Simulation summary

MACE-MPA-0 (machine-learned potential) gives KF (Fm-3m) (+2.4% biaxial strain in the (001) plane, other dimensions held) (remark: without LO-TO splitting) a top optical phonon of 168 cm⁻¹. When unstrained KF (Fm-3m) is measured, the highest zone-centre phonon is 185.8 cm⁻¹.